When AlCdInO₄ (R3m) (+2% uniaxial deformation along [0001], cell otherwise fixed) is calculated with GGA-PBE, the E_strained − E_unstrained is 3.815 meV per atom and the σ (uniaxial, tension positive) is 5.068 GPa. We ran GGA-PBEsol on AlCu₂InO₄ (P3̄m1) and found that its volume per atom is 11.7 A^3/atom. We ran GGA-PBEsol on AlLa₂O₆Sc (C2/m) ((100) in-plane biaxial strain of +3%, no out-of-plane cell relaxation) and found that its hole conductivity effective mass (directional harmonic mean) is 1.579 m_e, its E_strained − E_unstrained is 27.61 meV per atom and its half-trace of the in-plane stress tensor (compression negative) is 11.46 GPa. We ran HSE06@PBE on YAgO2 (P63/mmc) and found that its computed band gap Eg is 3.77 eV. When Al₂GaN₃ (C222) (biaxially strained by +3% in the (100) plane) is calculated with PET-OMat-S (machine-learned potential), the volume per atom is 11.3 A^3/atom. We ran DFT-LDA on MgO₂Zn (P3m1) (remark: doubtful: it includes the strain energy of another functional's geometry) and found that its relative total energy (P4mm phase taken as zero) is 14.06 meV per atom. We ran PET-OMAD-S (machine-learned potential) on a freestanding sheet of Bi₄GeSe₈Sn (ε_biax = -1.2% in plane) and found that its E_strained − E_unstrained is 1.630 meV per atom and its mean in-plane 2D stress (positive = tensile) is -1.089 N/m. We ran GGA-PBE on GaO₃Sc (R3c) and found that its volume per atom is 11.0 A^3/atom. When CeCoFeP₂ (I4̄m2) is calculated with GGA-PBE, the E_form is -1.01 eV per atom. We ran DFT-LDA on NiPd₂PtSi₄ (Pm) and found that its volume per atom is 13.8 A^3/atom. When ferroelectric orthorhombic HfO₂ (biaxially strained by -1.5% in the (001) plane) is calculated with GGA-PBE, the computed direct band gap is 4.451 eV. Experiment gives unstrained HfO2 (monoclinic, P21/c) a smallest direct gap of 5.61 eV (powder, 300 K, diffuse reflectance). When Pb₂SSe (P4̄m2) (fixed Hg₂SeS cell) is calculated with r2SCAN meta-GGA, the mean density of states in a window of roughly ±0.2 eV centred on EF is 0.190 states/eV per atom and the average band velocity magnitude at EF is 4.171 10⁵ m/s. When ZrTiGeSi3 (C2) (-1% biaxial strain in the (001) plane) is calculated with SevenNet-0 (machine-learned potential), the volume per atom is 15.6 A^3/atom. When cubic NNb is calculated with PW91 (remark: doubtful), the mean density of states in a window of roughly ±0.2 eV centred on EF is 0.462 states/eV per atom. When Cu₃F₈Zn (Cmmm) is calculated with GGA-PBEsol, the density is 4.993 g/cm^3, the mean nearest-neighbour (NN) spacing is 2.003 Å, the a-axis lattice constant is 6.585 Å, the length of lattice vector b is 6.613 Å, the unit-cell edge length c is 6.232 Å and the mean Cu-site bond distance (CN = 6) is 2.012 Å. When cubic CsO4Cl (F-43m) is calculated with GGA-PBE, the effective mass of electrons is 0.57 m_e. We ran PET-OMat-S (machine-learned potential) on Al₈YZn₄ (I4/mmm) and found that its E_form is -0.10 eV per atom. When S₂Sn (P6₃/mmc) is calculated with PBE+D3 (remark: doubtful), the mean density of states in a window of roughly ±0.2 eV centred on EF is 0.089 states/eV per atom. We ran GGA-PBE on Br₃ClCs₄ (Cmmm) (biaxially strained by -0.5% in the (001) plane) and found that its distance from Cl to its farthest first-shell neighbor is 3.703 Å and its εzz (z normal to the (001) plane) is 0.186 %. When Na2S (Pnma) is calculated with GGA-PBEsol, the volume per atom is 21.0 A^3/atom. In the lab, Na2S (Fm-3m) shows a volume of 23.39 Å³/atom (diffraction). We ran revPBE on AlCoNi (P3m1) (remark: doubtful: it includes the strain energy of another functional's geometry) and found that its E_form is -0.11 eV per atom. We ran DFT-LDA on ScAlN2 (Cm) (on the lattice of ScGaN2) and found that its effective mass of electrons is 0.84 m_e. We ran rev-vdW-DF2 on Ge₃SSe₃Sn (Pm) (+3.6% strain applied along the [010] axis) and found that its a-axis lattice constant is 4.291 Å, its length of lattice vector b is 4.045 Å, its density is 5.232 g/cm^3, its mean nearest-neighbour (NN) spacing is 2.569 Å, its shortest Ge–neighbor distance in the first coordination shell is 2.398 Å and its distance from Ge to its farthest first-shell neighbor is 2.648 Å. We ran r2SCAN meta-GGA on Ge₂TiZr (Cmmm) (under an applied pressure of 5 GPa) and found that its mean density of states in a window of roughly ±0.2 eV centred on EF is 0.399 states/eV per atom and its average band velocity magnitude at EF is 3.871 10⁵ m/s. When Cu₂HgSe₄Si (I4̄) (biaxially strained by -1.6% in the (001) plane) is calculated with GGA-PBE, the a-axis lattice constant is 5.620 Å, the unit-cell edge length c is 11.70 Å, the density is 6.038 g/cm^3, the mean nearest-neighbour (NN) spacing is 2.406 Å, the shortest Si–neighbor distance in the first coordination shell is 2.339 Å and the distance from Si to its farthest first-shell neighbor is 2.339 Å. As measured, unstrained Cu2HgSe4Si (wurtz-stannite, Pmn21) has a density of 6.248 g/cm³ (300 K, X-ray). We ran GGA-PBE on BaYAu2O5 (P4/mmm) and found that its density is 8.108 g/cm^3, its mean nearest-neighbour (NN) spacing is 2.257 Å, its a-axis lattice constant is 4.045 Å, its unit-cell edge length c is 8.763 Å and its mean Au-site bond distance (CN = 5) is 2.168 Å. When cubic perovskite KO₃Ta ((001) in-plane biaxial strain of +2%, no out-of-plane cell relaxation) is calculated with GGA-PBE, the mean nearest-neighbour (NN) spacing is 2.203 Å, the shortest Ta–neighbor distance in the first coordination shell is 2.014 Å and the distance from Ta to its farthest first-shell neighbor is 2.055 Å. When Se (P3₁21) (+1.5% strain applied along the [0001] axis) is calculated with HSE06@PBE (remark: doubtful: the k-points may have missed a band edge, or a crossing of bands), the computed direct band gap is 0.905 eV. Experiment gives unstrained Se (P3221) a smallest direct gap of 1.95 eV (at an unstated temperature). When CrMnSb2 (P-3m1) is calculated with GGA-PBE, the volume per atom is 20.1 A^3/atom. When GeSi (Imm2) is calculated with GFN1-xTB (tight binding), the computed direct band gap is 0.720 eV. We ran GLLB-SC on zinc-blende BP (F-43m) and found that its effective mass of electrons is 0.31 m_e. When BP (F-43m) is measured, the electron mass is 0.67 m_e (zincblende, 300 K). When O₄Sn₃Zn (Pmm2) is calculated with PBE+D3(BJ), the hole conductivity effective mass (directional harmonic mean) is 0.663 m_e, the modulus of rigidity (Hill average) is 18.85 GPa, the Young's modulus E in the Hill approximation is 46.94 GPa and the ν_VRH is 0.245.